hexagonal Ti2Sn intermetallic (space group P6_3/mmc) by HSE12 → volume 17.8 Å³ per atom [observed: volume = 17.81 Å³/atom (diffraction)]